DFT results

compound  symmetry  case  theory  remark  result  lab value
Yb3AsN  Pm-3m  -  DFT (r2SCAN)  -  G 51.4 GPa; Young's modulus (Y) 125 GPa  -
YNi4Au  F-43m, cubic  -  DFT (r2SCAN)  -  crystallographic density Dx 10.42 g/cm3; energy above the convex hull of competing phases 32 meV/atom; atomization energy per atom 4.70 eV per atom; N(EF) 0.83 per eV per atom  -
LBO (LiB3O5)  Pna21, orthorhombic  -  G0W0 with the Bethe-Salpeter equation (from r2SCAN)  -  calculated G0W0+BSE optical gap 8.64 eV; lowest zero-momentum exciton energy EX (G0W0/BSE) 8.64 eV; calculated Eb of the optical-gap exciton 1.37 eV  optical gap 8.0 eV (single crystal, absorption edge at 155 nm)
SrEu2Cl6  P-3m1, trigonal  -  DFT (r2SCAN)  -  crystallographic density Dx 3.96 g/cm3; energy above the convex hull of competing phases 6 meV/atom; atomization energy per atom 4.33 eV per atom  -
MgFeMoO4  Imma, orthorhombic  -  r2SCAN+U  -  volume per atom 11.2 A^3/atom  -
Mg2HfTiO6  R3, rhombohedral  -  DD-r2SCANH with spin-orbit coupling  -  excess of the smallest direct bandgap over the fundamental bandgap at the DD-r2SCANH level 0.03 eV  -
Mg5In2  Ibam, orthorhombic  -  DFT (r2SCAN)  -  volume per atom 22.9 A^3/atom  -
ThRuI  P-3m1, trigonal  -  DFT (r2SCAN)  -  crystallographic density Dx 7.98 g/cm3; energy above the convex hull of competing phases 35 meV/atom; atomization energy per atom 5.37 eV per atom; N(EF) 0.49 per eV per atom  -
PbO  P213, cubic  -  r2SCAN+rVV10  -  volume per atom 19.0 A^3/atom  PbO (P4/nmm): volume 19.64 Å³/atom (2 K, diffraction)
Li3BO3  R3m  -  PBE0  -  calculated band gap Eg 7.52 eV  -
anti-Ruddlesden-Popper Ca4Sb2O  -  -  DFT (r2SCAN)  -  crystallographic density Dx 3.90 g/cm3; energy above the convex hull of competing phases -86 meV/atom; atomization energy per atom 4.18 eV per atom  -
Cr4Se4Cl3F  R3m, rhombohedral  -  DFT (r2SCAN)  -  largest atomic magnetic moment 2.96 Bohr magnetons; magnetic polarization J 0.00 T; energy of the lowest non-ferromagnetic order relative to the ferromagnetic state -2 meV per magnetic atom  -
Ca5Au3  I4/mcm  -  DFT-PBE  -  magnetic moment 0.00 μB per atom  -
Na2YO(PO4)  P4/nmm, tetragonal  -  DFT (r2SCAN)  -  crystallographic density Dx 3.53 g/cm3; energy above the convex hull of competing phases 56 meV/atom; atomization energy per atom 5.45 eV per atom  -
NaLuP2S6  P-1, triclinic  -  DFT (r2SCAN)  -  magnetic moment 0.00 μB per atom  -
TiVF6  Fm-3m  element: Ti  PBEsol+U+V  -  mean U_LR 5.64 eV; mean extended Hubbard parameter V for metal–ligand pairs (linear response) 1.45 eV; d-orbital contribution to the valence band maximum from PBEsol+U+V 79 %  -
GaAlP2  P-4m2, tetragonal  -  DFT (r2SCAN)  -  formation enthalpy -0.63 eV per atom  -
KBaSb  Pnma, orthorhombic  -  DFT-PBE  -  crystallographic density Dx 3.77 g/cm3; energy above the convex hull of competing phases 18 meV/atom; atomization energy per atom 2.61 eV per atom  -
AlB4O6N  F-43m, cubic  -  DFT-PBE  -  formation enthalpy -2.34 eV per atom  -
LiH2PO4  Fdd2, orthorhombic  -  hybrid DFT (HSE06)  -  calculated smallest direct band-gap energy Eg,dir 7.94 eV  -
YPdSb2  P4/nmm, tetragonal  without spin polarization  DFT (r2SCAN)  -  crystallographic density Dx 7.74 g/cm3; atomization energy per atom 4.20 eV per atom; N(EF) 0.54 per eV per atom  -
LiFe4AlO8  C2/m, monoclinic  -  r2SCAN+U  -  formation enthalpy -2.06 eV per atom  -
Ra2BiPaO6  I4/m, tetragonal  -  DFT (r2SCAN)  -  formation enthalpy -2.91 eV per atom  -
NiO(OH)  Cm, monoclinic  -  r2SCAN+rVV10  the magnetic order is undecided  magnetic moment 0.25 μB per atom  -
YPd3S4  Pm-3n  no spin  DFT (r2SCAN)  -  G 28 GPa; Young's modulus (Y) 79 GPa  -
K2IrH5  Fmm2, orthorhombic  -  DFT (r2SCAN)  -  magnetic moment 0.00 μB per atom  -
CaCO3  P21/m, monoclinic  -  DFT (r2SCAN)  -  magnetic moment 0.00 μB per atom  -
CaMnO3  Pm-3m, cubic  -  r2SCAN+rVV10  -  largest atomic magnetic moment 2.34 Bohr magnetons; magnetic polarization J 0.00 T; energy of the lowest non-ferromagnetic order relative to the ferromagnetic state -122 meV per magnetic atom  CaMnO3 (orthorhombic perovskite, Pnma): ordered moment 2.75 μB (for Mn)
MnFePt2  P4/mmm  -  DFT (r2SCAN)  -  crystallographic density Dx 14.56 g/cm3; energy above the convex hull of competing phases 42 meV/atom; atomization energy per atom 5.32 eV per atom; N(EF) 0.70 per eV per atom  -
Cs2NaInCl6  Fm-3m  -  hybrid DFT (HSE06)  -  calculated smallest direct band-gap energy Eg,dir 4.51 eV  optical gap 4.9 eV (powder, UV-vis absorption)
UCu2As2  P-3m1  -  DFT (r2SCAN)  -  largest atomic magnetic moment 2.08 Bohr magnetons; abs(P(EF)) 67 %  -
RbAlI4  P42/nmc, tetragonal  -  optB86b-vdW  -  magnetic moment 0.00 μB per atom  -